formula, symmetry, system, experiment, theory, remark, volume [Å³ per atom]
cubic SnTe, -, "biaxial ε∥ = +2.25%, (0001) plane", unstrained SnTe (Fm-3m): volume = 31.55 Å³/atom (diffraction), PBEsol, -, 31.8
SnPb4Ge5, I-4, -, -, PBEsol, -, 30.9
Ca5CdO6, Cm, -, -, PET-OMAD-S (machine-learned potential), -, 15.9
WMo2N3, C2/m, +2.4% uniaxial strain along [001], -, SevenNet-0 (machine-learned potential), -, 10.4
Ni3Ru3ZrSc, No. 115, -, -, PBEsol, -, 13.6
InScN2, No. 156, "biaxial ε∥ = -2%, (0001) plane", -, PBE, -, 15.1
NbTa3O10, No. 38, -, -, PBEsol, -, 17.2
Co3Pt, Pm-3m, -, -, PBEsol, -, 11.7
Co2IrTa, No. 123, at 10 GPa, -, PBEsol, -, 12.3
AgPt, No. 187, under uniaxial strain of +2.25% in the [0001] direction, -, PBEsol, -, 15.8
zinc-blende ZnS, No. 216, "biaxial ε∥ = +0.5%, (111) plane", unstrained ZnS (F-43m): volume = 20.51 Å³/atom (diffraction), r2SCAN, -, 19.7
ZnMgO2, No. 156, "biaxial ε∥ = +1.2%, (0001) plane", -, rigid-ion Morse (force field), -, 11.9
AuO2, No. 227, -, -, MACE-MPA-0 (machine-learned potential), -, 16.3
PtCoO2 delafossite, -, -, -, PBEsol, -, 10.8
Si2GeSn, No. 6, "biaxial ε∥ = +3%, (010) plane", -, GFN1-xTB (tight binding), -, 24.4
MoNbCN, P3m1, -, -, PET-OMAD-S (machine-learned potential), -, 10.4
Mo3NbS8, No. 25, -, -, GFN1-xTB (tight binding), doubtful: it relaxed to a cell whose proportions differ from the given one's by over 8%, 17.3
cubic KCdF3, Pm-3m, -, KCdF3 (Pnma): volume = 16.13 Å³/atom (diffraction), PBEsol, -, 17.0
NiNaKF4, No. 107, -, -, SevenNet-l3i5 (machine-learned potential), -, 14.6
alpha-SnO, P4/nmm, -, "volume = 18.13 Å³/atom (296 K, diffraction)", revPBE+D3(BJ), -, 17.6
PbSn4S5, I4/mmm, -, -, PBEsol, -, 24.0
MoWCSi, No. 156, "biaxial ε∥ = +2%, (0001) plane", -, PET-MAD-S 1.6 (machine-learned potential), -, 12.7
WZ InAs, -, -, InAs (F-43m): volume = 27.79 Å³/atom (diffraction), r2SCAN+D3(BJ), -, 28.0
Ti2NbHfO8, No. 35, -, -, PBE, -, 11.6